DFT-r2SCAN gives strontium thioaluminate (SrAl2S4) (I422) a mean atomic volume of 23.7 Å^3/atom. r2SCAN+rVV10 gives BiBeH2BO5 (Cc) a mass per unit volume of 5.56 g/cm3, an E_compound − E_competing phases of 36 meV/atom and a cohesive energy Ec of 5.08 eV/atom. r2SCAN, for the best-conducting or the mean polarisation gives scandium niobium sulfide (ScNb3S5) (P3m1) a lowest plasmon energy (best-conducting or mean polarization) of 4.35 eV. DFT-r2SCAN gives LiBiTe2O6 (Pc) a formation energy from the elements of -1.30 eV/atom. r2SCAN with independent particles and G0W0's gap predicts that hexagonal lanthanum oxysulphide has an ion-clamped dielectric constant within the independent-particle approximation (IPA) of 4.27. Experiment gives La2O2S (P-3m1) an electronic permittivity of 4.67. DFT-r2SCAN predicts that cesium scandium vanadium oxide (CsScV2O7) (R3m) has a formation energy from the elements of -2.89 eV/atom. DFT-r2SCAN gives the Ir-Al compound IrAl3 (Pm-3n) a magnetic moment per atom of 0.00 μ_B/atom. r2SCAN+rVV10 gives AgNaAs2Te4 (R-3m) a magnetic moment per atom of 0.00 μ_B/atom. r2SCAN, from the elastic constants predicts that divanadium pentoxide (V2O5) (Pmc21) has a longitudinal sound velocity vl (polycrystalline average) of 4.45 km s⁻¹, a vt (polycrystal) of 2.66 km s⁻¹ and an elastic Debye temperature of 343 K. DFT-r2SCAN predicts that CuAlSi2As4 (I-4) (temperature: 300, carriers: holes, doping: 18) has a longitudinal modulus used as AMSET input of 149 GPa. DFT-r2SCAN predicts that the Ca-Pt-Be compound CaPt2Be2 (I4/mmm) has a mass per unit volume of 9.51 g/cm3, a cohesive energy Ec of 4.96 eV/atom and an electronic density of states at the Fermi level N(EF) of 0.377 per eV per atom. DFT-HSE06 gives hexagonal Na3Sb (P63/mmc) a theoretical direct gap Eg^dir of 1.04 eV and a theoretical fundamental gap including spin–orbit effects of 0.84 eV. In the lab, it shows a band gap of 1.1 eV (α).